Within r2SCAN meta-GGA, Sr2CuWO6 (I4/m) (+1.5% biaxial strain in the (100) plane) is found to have a c-axis lattice parameter of 8.733 Å, a density ρ of 6.763 g/cm^3, an avg. NN distance r_NN of 2.078 Å, a min. Sr–1NN distance of 2.657 Å, a d_max from Sr to its first coordination shell of 2.745 Å and a strain perpendicular to the (100) plane of -1.056 %. In the lab, unstrained Sr2CuWO6 (I4/m) shows a = 5.428, c = 8.413 Å (powder XRD).

thiourea (CH4N2S) (Pnma) (under uniaxial strain of +1.2% in the [001] direction) was studied in HSE06+D3 (remark: doubtful: the cell may not be fully relaxed), where its c-axis lattice parameter equals 5.548 Å and its average lateral strain equals -0.103 %. Experiment gives CH4N2S (Pnma) a = 7.657, b = 8.588, c = 5.485 Å (diffraction, on the paper's own axes).

rhombohedral zinc gallium selenide Zn3Ga2Se6 (R3) ((10-10)-plane biaxial strain: -1%) was studied in r2SCAN meta-GGA, where its c-axis lattice parameter equals 19.16 Å, its density ρ equals 5.170 g/cm^3, its avg. NN distance r_NN equals 2.402 Å, its min. Ga–1NN distance equals 2.415 Å, its d_max from Ga to its first coordination shell equals 2.433 Å and its strain perpendicular to the (10-10) plane equals 0.735 %.

Within r2SCAN meta-GGA, rhombohedral lithium germanide LiGe2 (R-3m) (under uniaxial strain of +3% in the [0001] direction) (remark: doubtful) is found to have a c-axis lattice parameter of 13.72 Å, a min. Li–1NN distance of 2.788 Å and a d_max from Li to its first coordination shell of 2.883 Å.

Within r2SCAN meta-GGA, hexagonal cobalt aluminum germanide CoAl6Ge2 (P-6) (under uniaxial strain of -4.5% in the [11-20] direction) is found to have a c-axis lattice parameter of 3.758 Å, a density ρ of 4.170 g/cm^3, an avg. NN distance r_NN of 2.443 Å, a min. Co–1NN distance of 2.354 Å, a d_max from Co to its first coordination shell of 2.498 Å and an average lateral strain of 2.086 %.

tetragonal Ta3Ni4 intermetallic (I4/mmm) (under uniaxial strain of +2% in the [100] direction) was studied in r2SCAN meta-GGA, where its c-axis lattice parameter equals 19.33 Å, its density ρ equals 13.40 g/cm^3, its avg. NN distance r_NN equals 2.583 Å, its min. Ta–1NN distance equals 2.582 Å, its d_max from Ta to its first coordination shell equals 3.207 Å and its average lateral strain equals -0.752 %.

hexagonal HfSSe (P63mc) (under uniaxial strain of +1.5% in the [1-100] direction) was studied in r2SCAN+rVV10, where its c-axis lattice parameter equals 12.18 Å, its density ρ equals 6.623 g/cm^3, its avg. NN distance r_NN equals 2.581 Å, its min. Se–1NN distance equals 2.666 Å, its d_max from Se to its first coordination shell equals 2.682 Å and its average lateral strain equals -0.290 %.

rhombohedral potassium erbium oxide KErO2 (R-3m) (under uniaxial strain of +1.6% in the [0001] direction) was studied in DFT (PBEsol), where its c-axis lattice parameter equals 18.70 Å. As measured, unstrained KErO2 (α-NaFeO2 type, R-3m) has a = 3.43, c = 18.58 Å (X-ray powder diffraction).

hexagonal LaLi3Al2 intermetallic (P6/mmm) (under uniaxial strain of +0.5% in the [11-20] direction) was studied in r2SCAN meta-GGA, where its c-axis lattice parameter equals 4.812 Å, its density ρ equals 2.835 g/cm^3, its min. Al–1NN distance equals 2.811 Å and its d_max from Al to its first coordination shell equals 3.295 Å.

Within r2SCAN meta-GGA, trigonal Se5SnTeZn5 (P3m1) (remark: doubtful) is found to have a c-axis lattice parameter of 21.82 Å.

Within r2SCAN meta-GGA, tetragonal BaMgIn3 intermetallic (I-4m2) (under uniaxial strain of -1.5% in the [100] direction) is found to have a c-axis lattice parameter of 12.64 Å, a density ρ of 5.753 g/cm^3, an avg. NN distance r_NN of 3.067 Å, a min. In–1NN distance of 2.877 Å and a d_max from In to its first coordination shell of 2.970 Å.

orthorhombic Cl2HNa (Pnnm) (under uniaxial strain of +3% in the [010] direction) was studied in HSE06 hybrid DFT (remark: doubtful: two programs disagree under PBEsol), where its c-axis lattice parameter equals 4.176 Å.

rhombohedral cadmium chloride (R-3m) was studied in rev-vdW-DF2 (remark: doubtful), where its c-axis lattice parameter equals 17.40 Å. As measured, it has a = 3.844, c = 17.489 Å (C19).

Sc4Ag2MgAl (R-3m) (+1.5% uniaxial strain along [11-20]) was studied in r2SCAN meta-GGA, where its c-axis lattice parameter equals 23.99 Å, its density ρ equals 4.454 g/cm^3, its avg. NN distance r_NN equals 2.930 Å, its min. Ag–1NN distance equals 2.907 Å, its d_max from Ag to its first coordination shell equals 3.579 Å and its average lateral strain equals -0.437 %.

Within r2SCAN meta-GGA, hexagonal ordered Mg6ZnIn1.5Ga0.5 (P-6) ((10-10)-plane biaxial strain: +3%) is found to have a c-axis lattice parameter of 6.944 Å, a density ρ of 3.554 g/cm^3, an avg. NN distance r_NN of 2.872 Å, a min. In–1NN distance of 2.907 Å, a d_max from In to its first coordination shell of 3.472 Å and a strain perpendicular to the (10-10) plane of -2.204 %.

Within DFT (PBEsol), tetragonal Hf2FeCo intermetallic (P4/mmm) (remark: doubtful) is found to have a c-axis lattice parameter of 6.184 Å.

Within DFT (PBEsol), tetragonal PrAgAl3 intermetallic (I4mm) ((100)-plane biaxial strain: -0.75%) is found to have a c-axis lattice parameter of 10.98 Å, a density ρ of 5.514 g/cm^3, an avg. NN distance r_NN of 2.643 Å, a min. Pr–1NN distance of 3.166 Å, a d_max from Pr to its first coordination shell of 3.611 Å and a strain perpendicular to the (100) plane of 0.636 %.

Within HSE06 hybrid DFT, rhombohedral As4Ga4HgSe (R3m) (under uniaxial strain of +2.4% in the [1-100] direction) is found to have a c-axis lattice parameter of 50.33 Å, a density ρ of 5.870 g/cm^3, an avg. NN distance r_NN of 2.467 Å, a min. Hg–1NN distance of 2.554 Å, a d_max from Hg to its first coordination shell of 2.689 Å and an average lateral strain of -0.529 %.

Within r2SCAN meta-GGA, hexagonal TiAuAl intermetallic (P63/mmc) ((10-10)-plane biaxial strain: +0.75%) is found to have a c-axis lattice parameter of 5.797 Å, a density ρ of 9.194 g/cm^3, an avg. NN distance r_NN of 2.662 Å, a min. Al–1NN distance of 2.544 Å, a d_max from Al to its first coordination shell of 2.944 Å and a strain perpendicular to the (10-10) plane of -0.572 %. As measured, unstrained TiAuAl (InNi2 type, P63/mmc) has a = 4.407, c = 5.829 Å (annealed at 500 C, quenched, X-ray powder diffraction).

Within r2SCAN meta-GGA, tetragonal Fe2PtAl3 intermetallic (P4/mmm) (under uniaxial strain of -2% in the [100] direction) is found to have a c-axis lattice parameter of 8.702 Å, a density ρ of 8.721 g/cm^3, an avg. NN distance r_NN of 2.477 Å, a min. Al–1NN distance of 2.431 Å, a d_max from Al to its first coordination shell of 2.972 Å and an average lateral strain of 0.892 %.

Within DFT (PBEsol), hexagonal ScAuAl intermetallic (P-62c) ((10-10)-plane biaxial strain: -0.8%) (remark: doubtful: the k-mesh, or the interpolation on it, may be too coarse) is found to have a c-axis lattice parameter of 7.377 Å, a min. Sc–1NN distance of 2.813 Å and a d_max from Sc to its first coordination shell of 3.173 Å. In experiments on unstrained ScAuAl (P-62c), a = 7.229, c = 7.242 Å (single crystal, 295 K, single-crystal X-ray diffraction).

trigonal CF2Sc2 (P-3m1) was studied in r2SCAN+rVV10 (remark: doubtful), where its c-axis lattice parameter equals 6.435 Å.

trigonal As6BiK3Se12 (P-3) (under uniaxial strain of +2% in the [1-100] direction) was studied in r2SCAN meta-GGA, where its c-axis lattice parameter equals 7.830 Å, its density ρ equals 4.283 g/cm^3, its avg. NN distance r_NN equals 2.561 Å, its min. K–1NN distance equals 3.291 Å, its d_max from K to its first coordination shell equals 4.136 Å and its average lateral strain equals -0.418 %. In the lab, unstrained As6BiK3Se12 (P-3) shows a = 9.748, c = 7.652 Å (single crystal).

Within r2SCAN meta-GGA, rhombohedral Sc4Ir3 intermetallic (R-3m) (under uniaxial strain of +1% in the [11-20] direction) is found to have a c-axis lattice parameter of 22.00 Å, a density ρ of 9.625 g/cm^3, an avg. NN distance r_NN of 2.738 Å, a min. Ir–1NN distance of 2.728 Å, a d_max from Ir to its first coordination shell of 2.805 Å and an average lateral strain of -0.344 %.

Within r2SCAN meta-GGA, rhombohedral Pd2NiSn4 intermetallic (R-3m) (under uniaxial strain of +4.5% in the [1-100] direction) (remark: doubtful: the k-mesh, or the interpolation on it, may be too coarse) is found to have a c-axis lattice parameter of 27.43 Å, a min. Pd–1NN distance of 2.588 Å and a d_max from Pd to its first coordination shell of 2.896 Å.

CuAu-type IrNb ((100)-plane biaxial strain: -0.8%) was studied in r2SCAN meta-GGA, where its c-axis lattice parameter equals 3.844 Å, its density ρ equals 15.07 g/cm^3, its avg. NN distance r_NN equals 2.789 Å, its min. Nb–1NN distance equals 2.789 Å, its d_max from Nb to its first coordination shell equals 2.879 Å and its strain perpendicular to the (100) plane equals 0.669 %. In the lab, unstrained IrNb (L1_0, P4/mmm) shows a density of 15.2 g/cm³. In the lab, unstrained IrNb (P4/mmm) shows a = 2.848, c = 3.859 Å (diffraction).

Ca3Cu2O4Cl2 (I4/mmm) (-1% biaxial strain in the (100) plane) was studied in r2SCAN meta-GGA, where its c-axis lattice parameter equals 21.22 Å, its density ρ equals 4.056 g/cm^3, its avg. NN distance r_NN equals 2.224 Å, its min. O–1NN distance equals 1.906 Å, its d_max from O to its first coordination shell equals 1.938 Å and its strain perpendicular to the (100) plane equals 0.653 %. Experimentally, unstrained Ca3Cu2O4Cl2 (I4/mmm) has c = 21.364 Å (powder).

tetragonal HfTiRhAg3 intermetallic (P4mm) was studied in r2SCAN meta-GGA (remark: doubtful: two programs disagree under PBEsol), where its c-axis lattice parameter equals 8.813 Å.

tetragonal MnRh5Cu2 intermetallic (I4/mmm) ((100)-plane biaxial strain: +1.6%) was studied in r2SCAN meta-GGA, where its c-axis lattice parameter equals 14.89 Å, its density ρ equals 10.79 g/cm^3, its avg. NN distance r_NN equals 2.627 Å, its min. Rh–1NN distance equals 2.618 Å, its d_max from Rh to its first coordination shell equals 2.703 Å and its strain perpendicular to the (100) plane equals -1.816 %.

Within r2SCAN meta-GGA, rhombohedral ordered Mg0.2Zn0.8S0.2Se0.8 (R3m) ((10-10)-plane biaxial strain: +1.5%) is found to have a c-axis lattice parameter of 49.93 Å, a density ρ of 4.553 g/cm^3, an avg. NN distance r_NN of 2.438 Å, a min. Se–1NN distance of 2.455 Å, a d_max from Se to its first coordination shell of 2.604 Å and a strain perpendicular to the (10-10) plane of -1.234 %.

Within r2SCAN+rVV10, CuGeOS (P4/nmm) (remark: doubtful: two programs disagree under rev-vdW-DF2) is found to have a c-axis lattice parameter of 12.15 Å.

GaAl4N5 (I-4) (+2% uniaxial strain along [110]) was studied in DFT (PBEsol), where its c-axis lattice parameter equals 4.358 Å, its density ρ equals 3.830 g/cm^3, its avg. NN distance r_NN equals 1.901 Å, its min. Ga–1NN distance equals 1.955 Å, its d_max from Ga to its first coordination shell equals 1.961 Å and its average lateral strain equals -0.586 %.